Computed values

With DFT (LDA), we obtain for orthorhombic cadmium zinc fluoride (Cd<sub>2</sub>ZnF<sub>6</sub>) (Immm, orthorhombic) a cell volume per atom of 11.8 A^3/atom.

With DFT-PBE, we obtain for zinc-blende CdS a cell volume per atom of 25.7 A^3/atom. Experiment gives it a volume of 24.81 Å³/atom (diffraction).

Calculations on trigonal MoSTe (P-3m1, trigonal) (biaxially strained by -3% in the (0001) plane) with PBE+D3(BJ) yield a cell volume per atom of 19.6 A^3/atom.

With DFT-PBE, we obtain for orthorhombic titanium niobium vanadium nitride (TiNbVN<sub>3</sub>) (Imm2, orthorhombic) a cell volume per atom of 9.8 A^3/atom.

With DFT-r2SCAN, we obtain for monoclinic magnesium zinc oxide (MgZn<sub>4</sub>O<sub>5</sub>) (C2/m, monoclinic) ([001] axis strained uniaxially by +0.75%) a cell volume per atom of 9.7 A^3/atom.

With MEAM (force field), we obtain for bcc V a cell volume per atom of 13.9 A^3/atom. When V (Im-3m) is measured, the volume is 13.83 Å³/atom (diffraction).

With DFT-PBE, we obtain for tetragonal SnSiO<sub>4</sub> (P-42<sub>1</sub>m, tetragonal) (biaxially strained by +1.5% in the (001) plane) a cell volume per atom of 10.4 A^3/atom.

With DFT-r2SCAN, we obtain for orthorhombic TaMoW<sub>2</sub> intermetallic (Pmmm, orthorhombic) a cell volume per atom of 16.3 A^3/atom.

Calculations on InAu3O2 (Pmma) (+2.25% uniaxial strain along [001]) with DFT-r2SCAN yield a cell volume per atom of 19.4 A^3/atom.

With GFN1-xTB (tight binding), we obtain for cubic Si<sub>4</sub>Ge<sub>3</sub>C (P-43m, cubic) a cell volume per atom of 19.5 A^3/atom.

With DFT-r2SCAN, we obtain for tetragonal TaTiNb<sub>2</sub>Cu<sub>4</sub> intermetallic (P4mm, tetragonal) (at a pressure of 16 GPa) a cell volume per atom of 13.6 A^3/atom.

With MACE-MPA-0 (machine-learned potential), we obtain for In2PSb (R3m) (at 4 GPa) a cell volume per atom of 29.0 A^3/atom.

Calculations on rhombohedral BiSbSTe<sub>2</sub> (R3m, rhombohedral) with r2SCAN+rVV10+SOC yield a cell volume per atom of 30.4 A^3/atom.

Calculations on B2 TiOs (Pm-3m) with DFT-PBEsol yield a cell volume per atom of 14.4 A^3/atom. Experimentally, TiOs (Pm-3m) has a volume of 14.47 Å³/atom (diffraction).

Calculations on orthorhombic CrGaS<sub>2</sub>Br<sub>2</sub> (Pmm2, orthorhombic) with rev-vdW-DF2 yield a cell volume per atom of 22.7 A^3/atom.

Calculations on tetragonal potassium scandium ruthenium oxide (KScRu<sub>2</sub>O<sub>6</sub>) (P4/mmm, tetragonal) with DFT-PBEsol yield a cell volume per atom of 11.3 A^3/atom.

Calculations on LiNbO3-type ZnSnO<sub>3</sub> (R3c, rhombohedral) with MACE-MPA-0 (machine-learned potential) yield a cell volume per atom of 11.7 A^3/atom.

With DFT-PBE, we obtain for cubic Ti<sub>2</sub>NbPt intermetallic (Fm-3m, cubic) a cell volume per atom of 16.1 A^3/atom.

With PET-OMAD-S (machine-learned potential), we obtain for PdNi7Si4 (P-3m1) (at 5 GPa) a cell volume per atom of 10.8 A^3/atom.

Calculations on monoclinic tantalum tin platinum telluride (TaSnPt<sub>2</sub>Te<sub>8</sub>) (P2/m, monoclinic) (biaxially strained by +1.5% in the (001) plane) with r2SCAN+D3(BJ) yield a cell volume per atom of 28.4 A^3/atom.

Calculations on cubic LiPdZn<sub>2</sub> intermetallic (Fm-3m, cubic) (at a pressure of 5 GPa) with PET-MAD-S 1.6 (machine-learned potential) yield a cell volume per atom of 13.1 A^3/atom.

With DFT-PBEsol, we obtain for hexagonal yttrium chromium germanide (YCrGe<sub>3</sub>) (P6<sub>3</sub>/mmc, hexagonal) (spin-unpolarized) a cell volume per atom of 17.2 A^3/atom.

With DFT-PBEsol, we obtain for tetragonal Zn<sub>2</sub>SSe (P-4m2, tetragonal) ([100] axis strained uniaxially by -1%) a cell volume per atom of 20.7 A^3/atom.

Calculations on luzonite-type In3GaAs4 (P-43m) (+3% biaxial strain in the (001) plane) with PET-OMat-S (machine-learned potential) yield a cell volume per atom of 28.9 A^3/atom.

Calculations on hexagonal Hg<sub>3</sub>B<sub>2</sub>Ge<sub>3</sub>C<sub>2</sub> (P-6m2, hexagonal) with DFT-PBEsol yield a cell volume per atom of 16.2 A^3/atom.

With r2SCAN+D3(BJ), we obtain for tetragonal Na<sub>5</sub>PF<sub>2</sub> (P4/mmm, tetragonal) a cell volume per atom of 19.8 A^3/atom.

With PBEsol+D3, we obtain for trigonal magnesium cadmium zinc oxide (Mg<sub>2</sub>CdZn<sub>3</sub>O<sub>6</sub>) (P3m1, trigonal) (biaxially strained by +2% in the (11-20) plane) a cell volume per atom of 10.2 A^3/atom.

With optB88-vdW, we obtain for orthorhombic yttrium rhenium iridium silicide (YReIr<sub>2</sub>Si<sub>2</sub>) (Cmmm, orthorhombic) a cell volume per atom of 16.7 A^3/atom.

With DFT-PBE, we obtain for monoclinic tungsten arsenide (WAs<sub>2</sub>) (C2/m, monoclinic) a cell volume per atom of 17.3 A^3/atom.

Calculations on rhombohedral GaBAs<sub>2</sub> (R3m, rhombohedral) with PET-OMAD-S (machine-learned potential) yield a cell volume per atom of 18.0 A^3/atom.

Calculations on VW (I41/amd) with MACE-MPA-0 (machine-learned potential) yield a cell volume per atom of 15.0 A^3/atom.

Calculations on monoclinic NbW<sub>2</sub>Mo intermetallic (Pm, monoclinic) with DFT-PBE yield a cell volume per atom of 16.5 A^3/atom.